DFT results

Task: estimate the DFT-PBEsol result for the (110) surface of rock-salt ZnO (space group Fm-3m) (6.0 Å film).
Answer: average nearest-neighbour interatomic distance 2.007 Å, separation of the film's two opposite outermost atomic planes 4.439 Å and minimum interatomic distance 2.003 Å

Task: estimate the HSE06@PBE result for a freestanding sheet of ordered SnS0.5Se0.5 (space group Pmc21, no. 26) (thickness of 4 layers).
Answer: calculated minimum direct band gap 1.387 eV

Q: What does r2SCAN+D3(BJ)-ATM give for the (010) surface of Na5LiC6 (space group Imm2) (18.2 Å film)?
A: The conduction band minimum below the vacuum level is 1.30 eV.

Task: estimate the DFT-r2SCAN result for a neutral Zr vacancy in rock-salt ZrC (space group Fm-3m) (54-atom cell).
Answer: electronic density of states near the Fermi level (within about 0.4 eV) 0.220 states/eV per atom

Q: What does r2SCAN+D3(BJ) give for Sn2PtSSe5 (space group Cm, no. 8)?
A: The average spacing between adjacent layers is 6.066 Å.

Q: What does DFT-PBEsol give for Cl substituting for Se (6-fold site) in Bi2Se (space group P-3m1) (1 in 12)?
A: The electronic density of states near the Fermi level (within about 0.4 eV) is 0.454 states/eV per atom.

Task: estimate the DFT-PBE result for Co2Cu2Al (001) (space group I4/mmm, no. 139) (slab thickness = 21.9 Å).
Answer: net magnetization 0.29 μB per atom

Task: estimate the rVV10 result for Th2SeS5 (space group Pm).
Answer: incompressibility 34 GPa

Task: estimate the MACE-MPA-0 (machine-learned potential) result for Hg2ZnTe3 (010) (space group Imm2, no. 44) (slab thickness = 13.7 Å).
Answer: surface formation energy 0.09 J/m^2

Task: estimate the DFT (LDA) result for Sb substituting for Ge (site 1 of 2) in GeSi2N4 (space group Pm) (1 in 4) (remark: doubtful: the moment doesn't fit the electron count, so bands are partly filled on this k-mesh).
Answer: cell spin magnetic moment 0.583 Bohr magnetons and largest atomic spin magnetic moment 0.096 Bohr magnetons

Task: estimate the HSE06@PBE result for the (001) surface of SiGe (space group Pmma) (22.0 Å film, hydrogen-capped).
Answer: calculated minimum direct band gap 1.234 eV

Q: What does PET-OMAD-S (machine-learned potential) give for PdPtGe2 (space group Pmn21, no. 31)?
A: The atomic volume is 16.0 Å^3/atom.

Task: estimate the DFT-PBEsol result for O substituting for N (next to 3 Sc and 3 Y) in Y2Sc3N5 (space group C2/m) (1 in 15) (remark: doubtful).
Answer: substitution energy -3.39 eV

Task: estimate the HSE06+D3(BJ)-ATM result for β-indium monoselenide.
Answer: calculated minimum direct band gap 1.150 eV
Experimentally, it has a band gap of 1.34 eV (single crystal, 17 K, optical absorption edge).

Task: estimate the DFT-PBE result for bismuth selenide (space group Pnma, no. 62) (remark: doubtful: the k-points may have missed a band edge, or a crossing of bands).
Answer: calculated band gap 1.03 eV
Experiment gives Bi2Se3 (tetradymite type, R-3m) a band gap of 0.28 eV.

Q: What does r2SCAN+D3(BJ) give for a freestanding sheet of Sn3S2Se4 (space group C2/m, no. 12) (thickness of 2 layers)?
A: The average nearest-neighbour interatomic distance is 2.643 Å, the z_max − z_min of the atomic positions is 9.387 Å and the average spacing between adjacent layers is 6.191 Å.